Calculated properties

PET-OMat-S (machine-learned potential) run on Mn2HgGa (space group P4/mmm) finished: cell volume per atom = 15.6 Å3/atom
GGA-PBEsol run on monoclinic CuGeSiP3 (space group Cm, #8) finished: cell volume per atom = 18.4 Å3/atom
GGA-PBEsol run on Na4Y2ScInS8 (space group C2/m), +2% biaxial strain in the (100) plane finished: cell volume per atom = 21.8 Å3/atom
r²SCAN run on tetragonal Au2PtAl3 (space group P4/mmm, #123) finished: cell volume per atom = 15.5 Å3/atom
HSE06+D3 run on WSSe (space group P3m1), P3m1 order with 33% unlike pairs finished: cell volume per atom = 19.1 Å3/atom
r2SCAN+D3(BJ) run on triclinic C22H24S2 (space group P-1, #2), at 2 GPa finished: cell volume per atom = 8.1 Å3/atom; vs experimental value: C22H24S2 (P-1) at ambient pressure: volume 9.79 Å³/atom (300 K, diffraction)
PET-OMat-S (machine-learned potential) run on monoclinic ordered Mg0.6Zn0.4Te (space group Cm, #8) finished: cell volume per atom = 32.5 Å3/atom
SevenNet-l3i5 (machine-learned potential) run on cubic Zn3CoLa (space group Pm-3m, #221) finished: cell volume per atom = 19.3 Å3/atom
HSE06 run on tetragonal cadmium(II) selenide (space group P4_2/mnm, #136), +3% biaxial strain in the (100) plane finished: cell volume per atom = 30.9 Å3/atom; vs experimental value: unstrained CdSe (P63mc): volume 28.05 Å³/atom (diffraction)
HSE06+D3 run on rhombohedral LaFCl2 (space group R3m, #160), at 2 GPa finished: cell volume per atom = 22.6 Å3/atom
GFN1-xTB (tight binding) run on trigonal GeSi5 (space group P3m1, #156) finished: cell volume per atom = 22.4 Å3/atom
r2SCAN+rVV10 run on C10H22MnN4O16P4 (space group P-1), at 5 GPa finished: cell volume per atom = 8.0 Å3/atom; vs experimental value: C10H22MnN4O16P4 (P-1) at ambient pressure: volume 9.59 Å³/atom (291 K, diffraction)
GGA-PBEsol run on Cd5Al2 (space group C2/c) finished: cell volume per atom = 20.2 Å3/atom
HSE06 run on orthorhombic W4TaZrHf2Si4 (space group Amm2, #38) finished: cell volume per atom = 15.9 Å3/atom
SOGGA run on orthorhombic IrCu4Ag2 (space group Imm2, #44) finished: cell volume per atom = 13.2 Å3/atom
r²SCAN run on rhombohedral AlInO3 (space group R3c, #161), -2% biaxial strain in the (10-10) plane finished: cell volume per atom = 9.9 Å3/atom
GGA-PBEsol run on rhombohedral AuIn3Ag8 (space group R3m, #160) finished: cell volume per atom = 19.0 Å3/atom
HSE06 run on tetragonal GaLiGeSe4 (space group I-4, #82) finished: cell volume per atom = 25.0 Å3/atom
GGA-PBEsol run on hexagonal RbTe (space group P-62m, #189), at 1 GPa finished: cell volume per atom = 42.9 Å3/atom
LDA run on monoclinic C2H6Zn (space group P2_1/c, #14) finished: cell volume per atom = 8.5 Å3/atom
PET-OMat-S (machine-learned potential) run on orthorhombic Al5GaAs6 (space group Pmm2, #25), at 1 GPa finished: cell volume per atom = 23.2 Å3/atom
r²SCAN run on rhombohedral AgCoLa2 (space group R3m, #160) finished: cell volume per atom = 27.0 Å3/atom
rigid-ion Morse (force field) run on hexagonal germanium oxide, -1% uniaxial strain along [0001] finished: cell volume per atom = 16.4 Å3/atom; vs experimental value: unstrained GeO2 (P3221): volume 13.53 Å³/atom (diffraction)
LDA run on tetragonal NbSiSe (space group P4/nmm, #129) finished: cell volume per atom = 17.4 Å3/atom
GGA-PBEsol run on tetragonal GaNi6Co (space group P4/mmm, #123) finished: cell volume per atom = 10.7 Å3/atom
r²SCAN run on hexagonal NbZrC2 (space group P-6m2, #187), at 5 GPa finished: cell volume per atom = 11.8 Å3/atom
r²SCAN run on trigonal Pb2H3I (space group P-3m1, #164) finished: cell volume per atom = 19.5 Å3/atom
LDA run on orthorhombic zirconium pentatelluride (space group Cmcm, #63), +0.75% uniaxial strain along [001] finished: cell volume per atom = 32.2 Å3/atom
r²SCAN run on rock salt mercuric telluride (space group Fm-3m, #225), at 1 GPa finished: cell volume per atom = 27.8 Å3/atom; vs experimental value: HgTe (F-43m) at ambient pressure: volume 33.50 Å³/atom (diffraction)
HSE06 run on chalcopyrite CuInS2 (space group I-42d), at 6 GPa finished: cell volume per atom = 20.0 Å3/atom; vs experimental value: CuInS2 (I-42d) at ambient pressure: volume 21.04 Å³/atom (diffraction)
rVV10 run on monoclinic MnTaSe5 (space group P2_1/m, #11) (remark: not the ground state) finished: cell volume per atom = 22.5 Å3/atom
PET-OMat-S (machine-learned potential) run on Fe2S3 (space group P21/m) finished: cell volume per atom = 14.5 Å3/atom